HSE predicts that cubic Rb2KRhF6 (Fm-3m, #225) has a calculated band gap of 4.7 eV.
GGA-PBEsol gives Cr2CuN (Pmmn) a volume of 10 Å³/atom.
GGA-PBEsol gives Tl_Ga in tetragonal MgIn9Ga2 (P4/mmm, #123) (1 in 4) a substitution energy of 0.0 eV.
GGA-PBEsol gives a (11-20)-oriented rhombohedral CdInSbS surface (R3m, #160) (6.6 Å film) a calculated band gap of 1.1 eV.
HSE12s predicts that the (110) surface of Ti2MoPd (Fm-3m) (8.8 Å film) (remark: doubtful: it includes the strain energy of another functional's geometry) has a surface energy of 2.4 J/m2.
HSE gives Ca2MnO4 (Pbam) an energy of formation of -2.5 eV/atom.
MS1 predicts that neutral V_P (next to 1 Ga and 3 In) in triclinic In4GaP2As3 (P1, #1) (30-atom cell, from the pure elements) (remark: doubtful: it includes the strain energy of another functional's geometry) has a defect formation energy of 2.7 eV.
WC predicts that Hg substituting for Al in Ga3AlPAs3 (Pmm2) (1 in 4) (remark: doubtful: it includes the strain energy of another functional's geometry) has a substitution energy of 1.8 eV.
HSE predicts that Pb_Al in hexagonal LaAg3Al2 (P6/mmm, #191) (1 in 12) has a substitution energy of 0.8 eV.
PET-OMAD-S (machine-learned potential) predicts that a (0 1 0)-oriented orthorhombic Sc6IrAg5 surface (Cmmm, #65) (7.1 Å film) has a surface energy of 1.1 J/m2.
GGA-PBEsol predicts that Ce2Ni2Sn (Immm) has a volume of 19 Å³/atom.
HSE gives orthorhombic BiNbO4 (Cmc21, #36) a calculated smallest direct gap of 3.988 eV. Experiment gives BiNbO4 (P-1) a band gap of 3.36 eV (powder, diffuse reflectance).
GGA-PBEsol predicts that Ga_Te in trigonal Cs2TeO3 (P3, #143) (1 in 6) has a calculated widest gap near the Fermi level of 3.357 eV and a calculated gap between filled and empty levels of 0.137 eV.
r²SCAN gives neutral V_C (site 1 of 5) in triclinic TaNbC2 (P-1, #2) (32-atom cell) a mean outward shift of the defect site's first shell of neighbours of 0.056 Å and a largest shift of a host atom of 0.059 Å.
GGA-PBEsol predicts that S_O (site 3 of 4) in triclinic Rb4CuSi2O7 (P-1, #2) (1 in 14) has a substitution energy of 2.6 eV.
HSE predicts that a (10-10)-oriented trigonal Sr2PtIn6 surface (P-3m1, #164) (22.8 Å film) (remark: doubtful: it includes the strain energy of another functional's geometry) has a surface energy of 0.5 J/m2.
r²SCAN+SOC gives Cd_In (next to 4 Ag and 8 Ti) in orthorhombic Ti4AgIn3 (Fmmm, #69) (1 in 12) a density of states within about 0.4 eV of the Fermi level of 0.963 states/eV per atom.
GGA-PBEsol gives Ge substituting for Sn in HfZrSn (P4/nmm) (1 in 8) a density of states within about 0.4 eV of the Fermi level of 0.769 states/eV per atom.
r²SCAN+D3(BJ) predicts that a 2D sheet of trigonal SrH2S2 (P-3m1, #164) (4 layers) has an electron affinity of 1.5 eV.
TASK predicts that orthorhombic Sc4PAsBi2 (Imma, #74) has a density of states within about 0.4 eV of the Fermi level of 0.148 states/eV per atom.
r²SCAN gives Sr3PtAlIn2Sn2 (Amm2) an energy of formation of -0.7 eV/atom.
vdW-DF-cx gives the (100) surface of Au6AgIn2 (P42/mnm) (4.4 Å film) (remark: doubtful) a density of states within about 0.2 eV of the Fermi level of 0.216 states/eV per atom.
MS-B86bl predicts that a (0 0 1)-oriented orthorhombic TiPdP surface (Pnma, #62) (3.6 Å film) (remark: doubtful: it includes the strain energy of another functional's geometry) has a surface energy of 1.8 J/m2.
HSE gives Si substituting for P (site 4 of 4) in In3Al3P4As2 (P3m1) (1 in 12) (remark: doubtful) a net spin moment of the cell of 0.000 μB and a largest spin moment on one atom of 0.000 μB.